{"formula": "In2AlN3", "sg": "#119", "xc": "PBE", "density [g/cm^3]": 5.882, "mean nearest-neighbour distance [Å]": 2.056, "a-axis lattice constant [Å]": 3.402, "c-axis length [Å]": 14.57, "mean distance between the indium site and the 4 closest atoms [Å]": 2.168}
{"formula": "NbW2MoSe8", "sg": "#156", "case": "-2.4% biaxial strain in the (0001) plane", "xc": "PBE+D3(BJ)", "V/N [A^3/atom]": 19.4}
{"formula": "Ge5Si2C", "sg": "#156", "case": "-0.5% biaxial strain in the (0001) plane", "xc": "GFN1-xTB (tight binding)", "density of states N(E) averaged over approximately EF ± 0.2 eV [states/eV per atom]": 0.156, "E_strain [meV/atom]": 0.519, "mean biaxial stress (tension positive) [GPa]": -0.857}
{"formula": "ordered In0.75Al0.25N", "sg": "#65", "xc": "GW (G₀W₀@PBE)", "calculated band gap Eg [eV]": 0.82}
{"formula": "InP", "sg": "#166", "xc": "PBE+D3(BJ)", "polycrystalline shear modulus in the Voigt-Reuss-Hill approximation [GPa]": 30.26, "modulus of elasticity (Hill average) [GPa]": 77.33, "elastic tensor component C11 [GPa]": 101.2, "elastic tensor component C12 [GPa]": 36.85, "elastic tensor component C13 [GPa]": 27.17, "lab value": "InP (F-43m): shear modulus 34 GPa, Young's modulus 89 GPa"}
{"formula": "TaNb3As2P2", "sg": "Cm", "case": "-1.6% uniaxial strain along [010]", "xc": "PBE", "V/N [A^3/atom]": 16.7}
{"formula": "T-La2CuO4", "sg": "I4/mmm", "case": "-1% uniaxial strain along [001]", "xc": "r2SCAN", "density of states N(E) averaged over approximately EF ± 0.2 eV [states/eV per atom]": 0.162, "E_strain [meV/atom]": 0.926, "uniaxial tensile stress (negative in compression) [GPa]": -2.076}
{"formula": "ordered MgSn0.5Ge0.5O3", "sg": "#146", "case": "+1% biaxial strain in the (0001) plane", "xc": "HSE06@PBE", "calculated band gap Eg [eV]": 4.43}
{"formula": "BiVN2F2", "sg": "#65", "case": "+2.25% shear strain between [001] and [100]", "xc": "revTPSS", "magnetization M [μB per atom]": 0.20}
{"formula": "zinc-blende CuCl", "sg": "F-43m", "case": "+1.5% biaxial strain in the (110) plane", "xc": "PBE", "E_strain [meV/atom]": 1.449, "mean biaxial stress (tension positive) [GPa]": 0.888}
{"formula": "fluorite-type PtGa2", "sg": "#225", "case": "-0.8% biaxial strain in the (001) plane", "xc": "PBE", "V/N [A^3/atom]": 18.0, "lab value": "unstrained PtGa2 (Fm-3m): volume 17.21 Å³/atom (diffraction)"}
{"formula": "cubic Li3Bi", "xc": "PBEsol", "V/N [A^3/atom]": 18.3}